Calculated properties

Mg1 O4 W1 (space group C2/c, no. 15); LDA; atomic volume 11.2 Å³/atom; vs experimental value: Mg1 O4 W1 (P2/c): volume 11.00 Å³/atom (diffraction)
MgCdZnSe3 (space group Imm2); HSE06 (remark: doubtful: it includes the strain energy of another functional's geometry); heat of formation -1.00 eV per atom
Al6 N5 P1 (space group P31m, no. 157), (0001) in-plane biaxial strain of -2.4%; LAK; atomic volume 11.4 Å³/atom
MoPt2-type VPt2 (space group Immm), -2.25% biaxial strain in the (010) plane; PBEsol; lowest ω_opt(Γ) (< 0 if imaginary) 110.1 cm-1
Ga1 S1 (space group P63/mmc, no. 194), starting prototype: NiAs; r2SCAN+D3(BJ); atomic volume 17.7 Å³/atom
B3 AgBr; PET-OMat-S (machine-learned potential); atomic volume 31.4 Å³/atom; vs experimental value: AgBr (Fm-3m): volume 24.04 Å³/atom (diffraction)
Cu2 Ga2 Mg1 Y1 (space group P-3m1, no. 164), in the MgYIr2Ga2 lattice; PBEsol; density of states within about 0.2 eV of the Fermi energy 0.471 states/eV per atom; unscreened plasma energy averaged over polarisation directions 5.717 eV; Drude ħω_p (ab-plane component) 5.353 eV; ħω_p,c 6.383 eV; direction-averaged ρλ 10.94 10⁻¹⁶ Ω m²; (ρλ)_ab 12.36 10⁻¹⁶ Ω m²
delafossite AgAlO2 (space group R-3m, no. 166); r2SCAN; atomic volume 11.0 Å³/atom; vs experimental value: AgAlO2 (P63/mmc): volume 11.09 Å³/atom (diffraction)
HgGa4Sb4Te (space group R3m); PET-OMat-S (machine-learned potential); isotropic shear modulus μ (Hill approximation) 23.89 GPa; modulus of elasticity (Hill average) 59.83 GPa; elastic stiffness coefficient c11 73.71 GPa; elastic stiffness coefficient c12 22.03 GPa; elastic stiffness coefficient c13 21.18 GPa; elastic stiffness coefficient c33 87.10 GPa
Cd1 Hg2 Te3 (space group Imm2, no. 44); HSE06; calculated bandgap energy 0.41 eV
LaHgSi (space group I41md); r2SCAN+SOC; atomic volume 24.7 Å³/atom
Ga1 Mg2 Zr1 (space group I4/mmm, no. 139); r2SCAN; heat of formation -0.12 eV per atom
Ag2 P1 Sr1 (space group I-4m2, no. 119); HSE06; density of states within about 0.2 eV of the Fermi energy 0.483 states/eV per atom; average electron speed at the Fermi level 4.109 10⁵ m/s
cotunnite-type PbBr2, at 4 GPa; r2SCAN; isotropic shear modulus μ (Hill approximation) 14.35 GPa; modulus of elasticity (Hill average) 39.08 GPa; Hill-averaged Poisson ratio 0.362; aggregate compressional wave velocity VP 3.013 km s⁻¹; isotropic aggregate VS 1.402 km s⁻¹
Al1 B7 N8 (space group P3m1, no. 156), (0001) in-plane biaxial strain of -1%; PBEsol (remark: without LO-TO splitting); highest Γ-point phonon frequency 1263 cm-1
Ca1 Ga1 P1 (space group P4/nmm, no. 129); SevenNet-l3i5 (machine-learned potential); heat of formation -0.72 eV per atom
ordered Ta2Ge0.5Si0.5 (space group I422, no. 97); LDA; heat of formation -0.45 eV per atom
Ga1 O4 Ta1 (space group Cmmm, no. 65); SevenNet-l3i5 (machine-learned potential); heat of formation -2.38 eV per atom
Pt1 Se8 Sn1 Ti2 (space group P2/m, no. 10); r2SCAN+D3(BJ); heat of formation -0.79 eV per atom
Bi1 F6 Li1 (space group P312, no. 149); PBEsol; conduction-band effective mass 1.00 m_0
C4 Hf1 Mo1 Si2 (space group P3m1, no. 156); SevenNet-l3i5 (machine-learned potential); heat of formation 0.04 eV per atom
Ca1 O3 Pd1 (space group P6322, no. 182); r2SCAN (remark: doubtful); conduction-band effective mass 2.12 m_0
Al6 Co1 Ir2 Nb1 Ti2 (space group Amm2, no. 38); LDA; calculated bandgap energy 0.00 eV
Ba1 La1 Ni2 P2 (space group P-3m1, no. 164); HSE06; atomic volume 20.5 Å³/atom